First-principles data

Calculations on zinc-blende GaAs (space group F-43m) with r2SCAN meta-GGA yield a volume of 22.7 Å³/atom. Experiment gives it a volume of 22.59 Å³/atom (diffraction).
Calculations on α-Sb2Te3 with HSE06+D3 yield a Debye temperature of 220 K. When Sb2Te3 (R-3m) is measured, the Debye temperature is 160 K (trigonal, 80 K).
Calculations on antifluorite Li2Se (space group Fm-3m) with GGA-PBE yield a lattice constant a of 6.007 Å. Measurements on it find a = 6.017 Å (295 K).
With HSE06 hybrid DFT, we obtain for orthorhombic GdScS3 (space group #62) a formation energy of -2.22 eV/atom.
With MS2, we obtain for MgO (space group Fm-3m) a longitudinal speed of sound of 9.76 km/s, a transverse speed of sound of 6.07 km/s and a Debye temperature of 947 K. When MgO (Fm-3m) is measured, the longitudinal speed of sound is 9.696 km/s (rock salt, 293 K, Hill average of single-crystal constants, resonance), the transverse speed of sound is 6.041 km/s and the Debye temperature is 946 K (periclase, single crystal).
With r2SCAN meta-GGA, we obtain for Th3P4-type La3S4 an elastic constant C66 of 28.3 GPa.
With HSEsol, we obtain for zinc-blende GaN a formation energy of -0.66 eV/atom. In the lab, GaN (P63mc) shows a formation enthalpy of -100 kJ/mol, or -0.54 eV/atom.
Calculations on rock-salt TbN with PBE0 yield an isotropic shear modulus of 130 GPa, an isotropic Young's modulus of 312 GPa, an isotropic Poisson's ratio of 0.197, an elastic constant C11 of 345 GPa, an elastic constant C12 of 84.3 GPa and an elastic constant C13 of 84.3 GPa.
Calculations on alpha-Bi2O3 (space group P21/c) with rev-vdW-DF2 yield a formation energy of -1.32 eV/atom. As measured, it has a formation enthalpy of -577 kJ/mol, or -1.196 eV/atom (298 K).
With BLYP, we obtain for cubic YbP (space group #225) an isotropic shear modulus of 35.4 GPa, an isotropic Young's modulus of 88.5 GPa, an isotropic Poisson's ratio of 0.252, an elastic constant C11 of 137 GPa, an elastic constant C12 of 20.7 GPa and an elastic constant C13 of 20.7 GPa. As measured, it has a C11 of 270.3 GPa (NaCl structure, single crystal, Brillouin scattering) and a C12 of 150.4 GPa (NaCl structure, single crystal, Brillouin scattering).
Calculations on CuAl2O4 spinel with PBE0 yield a volume of 9.4 Å³/atom. As measured, CuAl2O4 (Fd-3m) has a volume of 9.33 Å³/atom (diffraction).
Calculations on NaCl-type LaN with optB88-vdW yield a longitudinal speed of sound of 5.69 km/s, a transverse speed of sound of 3.20 km/s and a Debye temperature of 400 K. When it is measured, the Debye temperature is 300 K (B1, calorimetric, computed per mole of metal atoms only, low-temperature specific heat).
Calculations on tetragonal Zn3P2S8 (space group #118) (geometry optimized with r2SCAN) with CAM-B3LYP yield a calculated least direct gap of 6.46 eV. Experimentally, it has a band gap of 3.12 eV (optical).
Calculations on Cs2Hg6S7 (space group P42nm) with revPBE yield a lattice constant a of 14.613 Å and a lattice constant c of 4.326 Å. Experiment gives it a = 13.958, c = 4.159 Å (tetragonal).
With SCAN, we obtain for Na2In2GeSe6 (space group Cc) a lattice constant a of 12.690 Å, a lattice constant b of 8.208 Å, a lattice constant c of 12.910 Å and a cell angle β of 108.66 degrees.
With LAK, we obtain for cubic DyNiSb (space group #216) a lattice constant a of 6.406 Å. Experimentally, it has a = 6.298 Å (powder).